formula & space group & case & theory & result & observed \\
\hline
CoPt2NiSi4 & Pm & -2% strain applied along the [001] axis & GGA-PBEsol & a-axis lattice constant 5.332 Å; b lattice parameter 3.433 Å; lattice constant c 5.722 Å; density 9.831 g cm⁻³; nearest-neighbor distance averaged over all atoms 2.298 Å; min. Co–1NN distance 2.254 Å & - \\
TiNbB4 & P6/mmm & - & r²SCAN & a-axis lattice constant 3.065 Å; lattice constant c 6.537 Å; density 5.747 g cm⁻³; nearest-neighbor distance averaged over all atoms 1.983 Å & - \\
ScNbO4 & P-4m2 & - & GGA-PBE & a-axis lattice constant 3.516 Å; lattice constant c 5.266 Å; density 5.149 g cm⁻³; nearest-neighbor distance averaged over all atoms 2.015 Å; min. Nb–1NN distance 1.974 Å; maximum first-shell bond length around niobium 1.974 Å & - \\
ordered Mg0.2Cd0.6Zn0.2Te & Cm & (001)-plane biaxial strain: +2% & r²SCAN & a-axis lattice constant 15.41 Å; b lattice parameter 4.644 Å; lattice constant c 11.13 Å; density 5.188 g cm⁻³; nearest-neighbor distance averaged over all atoms 2.766 Å; min. Mg–1NN distance 2.799 Å & - \\
HfZr2O6 & I4/mmm & at 3 GPa & GGA-PBEsol & a-axis lattice constant 3.558 Å; lattice constant c 15.10 Å; density 7.937 g cm⁻³; nearest-neighbor distance averaged over all atoms 2.176 Å; min. Zr–1NN distance 2.182 Å; maximum first-shell bond length around zirconium 2.184 Å & - \\
fct CoPt & - & - & GGA-PBEsol & a-axis lattice constant 2.659 Å; lattice constant c 3.673 Å; density 16.24 g cm⁻³; nearest-neighbor distance averaged over all atoms 2.628 Å & a = 2.691, c = 3.684 Å (diffraction); CoPt (phase not stated): density 15.7 g/cm³ (X-ray density) \\
PdRuNi2Ge2Si2 & Pm & - & GGA-PBE & a-axis lattice constant 6.223 Å; b lattice parameter 3.169 Å; lattice constant c 11.33 Å; density 7.822 g cm⁻³; nearest-neighbor distance averaged over all atoms 2.379 Å; conventional unit cell angle β 90.00 ° & - \\
InAlO3 & P6_3/mmc & (0001)-plane biaxial strain: -2% & GGA-PBEsol & a-axis lattice constant 3.189 Å; lattice constant c 12.10 Å; density 5.914 g cm⁻³; nearest-neighbor distance averaged over all atoms 1.928 Å; min. O–1NN distance 1.841 Å; maximum first-shell bond length around oxygen 1.900 Å & - \\
PbZnSnSe4 & I-4 & +2% strain applied along the [001] axis & r²SCAN & a-axis lattice constant 5.654 Å; lattice constant c 13.93 Å; density 5.275 g cm⁻³; nearest-neighbor distance averaged over all atoms 2.565 Å; min. Zn–1NN distance 2.487 Å; maximum first-shell bond length around zinc 2.487 Å & - \\
TiMoS3Se & P3m1 & (0001)-plane biaxial strain: +1.5% & rev-vdW-DF2 & a-axis lattice constant 3.323 Å; lattice constant c 24.44 Å; density 4.533 g cm⁻³; nearest-neighbor distance averaged over all atoms 2.454 Å; min. Mo–1NN distance 2.433 Å; maximum first-shell bond length around molybdenum 2.554 Å & - \\
ordered Sn0.2Si0.8C & Cm & - & GGA-PBE & a-axis lattice constant 10.59 Å; b lattice parameter 3.186 Å; lattice constant c 7.831 Å; density 4.203 g cm⁻³; nearest-neighbor distance averaged over all atoms 1.915 Å; conventional unit cell angle β 119.4 ° & - \\
ScTaB4 & Pmmm & - & GGA-PBE & a-axis lattice constant 3.099 Å; b lattice parameter 3.395 Å; lattice constant c 5.384 Å; density 7.889 g cm⁻³; nearest-neighbor distance averaged over all atoms 2.014 Å; min. B–1NN distance 1.785 Å & - \\